Computed values

At the DFT-r2SCAN level, Cs2SrF4 [Pbam] shows a net magnetization of 0.00 μB per atom.

At the r2SCAN+rVV10 level, K1 O16 Pb14 Ru1 [P4mm] shows an E$_{form}$ of -1.23 eV/atom.

According to DFT-r2SCAN, In1 Pd1 Th1 [P$\bar{6}$2m] has a net magnetization of 0.00 μB per atom.

According to optB88-vdW, CuNb7S16 [P2/c] has a calculated band-gap energy of 0.00 eV.

At the RPBE level, WC-type TaN(10$\bar{1}$0) (remark: on the Ta side of (10−10), next to Ta) shows a RPBE energy barrier for N$_2$ dissociation from the molecularly adsorbed state of 1.41 eV.

According to r2SCAN+rVV10, Ba3(O2)4 [Cmmm] has a net magnetization of 0.00 μB per atom.

At the r2SCAN+rVV10 level, Lu2 S2 Se1 [C2/c] shows an E$_{form}$ of -2.23 eV/atom.

At the DFT-r2SCAN level, Ir2 Pt2 Rh1 V1 [C2/m] shows a cell volume per atom of 14.2 Å^3/atom.

According to DFT-r2SCAN, ErP5O14 [Pnma] has a D$_{calc}$ of 3.69 g/cm^3 and a decomposition energy ΔE$_d$ (compound minus competing phases) of -15 meV atom⁻¹.

According to DFT-r2SCAN, Co3 Mo3 Ni1 Si4 Ti1 [Pm] has a compression modulus of 258 GPa.

At the DFT-r2SCAN level, Co1 Fe6 Mn1(11$\bar{2}$6) [R$\bar{3}$m] shows an E$_{vac}$ − E$_F$ of 3.99 eV.

At the DFT-r2SCAN level, Bi4 Pd3(001) [C2/m] shows a surface energy γ of 0.55 J/m^2.

At the HSE06 without dispersion (on r2SCAN+rVV10's structures) level, P1 Se1 Si1 [C2] (scheme: MBD, parts: layers) shows a HSE06 exfoliation energy without dispersion correction of -1.2 meV/Å^2.

According to DFT-r2SCAN, the neutral Tb vacancy in Fe1 Se4 Tb2 [Pnma] (remark: 4f moments left out) has a total magnetic moment change ΔM upon vacancy formation of 2.98 μB.

At the DFT-r2SCAN level, a neutral N vacancy in ZnIn5Al3SnN10 [P1] (N-rich) shows a formation energy of 0.67 eV.

According to r2SCAN+rVV10, the (20-1) surface of SnGe3(SeO3)8 [P-1] has a surface energy γ of 0.92 J/m^2.

According to DFT-r2SCAN, MgHf12N6S12 [P-31m] (no spin) has a cell volume per atom of 17.1 Å^3/atom.

At the DFT-r2SCAN level, Mo1 O6 Sc2 [P321] shows a r2SCAN electronic dielectric constant of 5.39.

According to DFT-r2SCAN, Cs3 Ge4 Pt6 Si2 [Fmmm] has a compression modulus of 35 GPa.

At the RPBE level, C1 Mo1 Ta1(001) [P4/nmm] (slab: large) shows a RPBE-calculated hydrogen adsorption energy ΔE_H* of -0.02 eV, a RPBE-calculated sulfur adsorption energy ΔE_S* of -0.51 eV and a RPBE adsorption energy difference E$_{ads}$(H) − E$_{ads}$(S) of 0.50 eV.

At the DFT-r2SCAN level, Ca5 Ga19 Si1(100) [I4] shows a surface energy γ of 0.77 J/m^2.

According to a learned potential, on a structure that the potential relaxed and DFT didn't, Lu9Zr10N20 [R-3m] has a MLIP-relaxed volume (no DFT relaxation) of 12.53 Å^3/atom, a formation energy from a machine-learning potential on its own relaxed structure without DFT relaxation of -1.897 eV/atom and a ML-potential decomposition energy (negative if stable, structure relaxed by the potential and not by DFT) of 55 meV atom⁻¹.

At the DFT-r2SCAN level, Ba4 C2 Hf2 O7 [P4/nmm] shows a calculated band-gap energy of 3.32 eV.

According to DFT-PBEsol, C5 Ca1 Ta4 [R$\bar{3}$m] has a D$_{calc}$ of 11.70 g/cm^3, a decomposition energy ΔE$_d$ (compound minus competing phases) of 86 meV atom⁻¹ and a density of states at the Fermi level of 0.21 per eV per atom.

At the DFT-r2SCAN level, Sr2AuAl7 [P-4m2] shows a shear elastic modulus of 36 GPa and a Young's modulus of 91 GPa.

At the DFT-r2SCAN level, Cu1 Li1 Te2 Zn1(112) [Cm] shows a surface energy γ of 0.20 J/m^2.

According to r2SCAN+rVV10, In3 S2 Se3 Ti1 [Pm] has a compression modulus of 38 GPa.

At the r2SCAN+rVV10 level, Cs2 Cu2 S4 Sn1 [Fddd] shows a weighted surface energy of the Wulff shape of 0.29 J/m^2, a Wulff area fraction of the main facet family of 43 %, a flatness of the minimum-surface-energy crystal shape of 1.02, an elongation of the crystal's equilibrium form of 2.48, an ECS sphericity of 0.84 and a formation energy ΔE$_f$ for a 5 nm crystallite of -0.776 eV/atom.

At the r2SCAN+rVV10 level, B26 Be2 Hf1 Mg3 [P$\bar{1}$] shows an E$_{form}$ of -0.15 eV/atom.

As measured, Sr2Nb5O9 (P4/mmm) has a volume of 12.90 Å³/atom (293 K, diffraction). According to DFT-r2SCAN, Sr2Nb5O9 [P4/mmm] has a cell volume per atom of 13.0 Å^3/atom.

At the DFT-r2SCAN level, La2 Mo11 O144 Th3 Y68 [P1] shows a cell volume per atom of 13.7 Å^3/atom.

At the DFT-HSE06 level, Be1 C1 O3 [P4$_1$22] shows a calculated smallest direct gap of 8.26 eV.